r²SCAN run on IrGe (space group Pnma) finished: energy of formation = -0.33 eV per atom [expt.: formation enthalpy -66.21 kJ/mol (direct synthesis calorimetry)]
r²SCAN run on Cs4RbCuO2S (space group P4/mmm) finished: energy of formation = -1.16 eV per atom
r²SCAN run on Ag4Sc (space group I4/m) finished: energy of formation = -0.20 eV per atom
LDA run on SbNbO4 (space group I41/a) (remark: doubtful: it includes the strain energy of another functional's geometry) finished: energy of formation = -2.37 eV per atom
r²SCAN run on TaMo (space group Fd-3m) finished: energy of formation = -0.09 eV per atom
r²SCAN run on PdNi4Zn5 (space group P4/mmm) finished: energy of formation = -0.31 eV per atom
SOGGA run on Zn3CdSeS2Te (space group Cm) (remark: doubtful: it includes the strain energy of another functional's geometry) finished: energy of formation = -0.56 eV per atom
r2SCAN+D3(BJ) run on ordered HfTe1.5Se0.5 (space group Cm) finished: energy of formation = -1.12 eV per atom
HSE run on Ag2ScPd2 (space group C2/m) finished: energy of formation = -0.56 eV per atom
r²SCAN run on InGa2N2Sb (space group Cm) finished: energy of formation = -0.07 eV per atom
LDA run on Cs2Sn2O3 (space group R-3m) finished: energy of formation = -1.65 eV per atom
PET-MAD-S 1.6 (machine-learned potential) run on ordered Mg0.25Hg0.75S (space group P-43m) finished: energy of formation = -0.58 eV per atom
AM05 run on RbCu3O2 (space group P-3m1) finished: energy of formation = -0.62 eV per atom
HSE run on In3Al2SbTe6 (space group C2/m) finished: energy of formation = -0.30 eV per atom
GGA-PBEsol run on In2GaAl2P5 (space group I-4m2) finished: energy of formation = -0.37 eV per atom
MACE-MPA-0 (machine-learned potential) run on ZrTiO2 (space group P321) finished: energy of formation = -2.46 eV per atom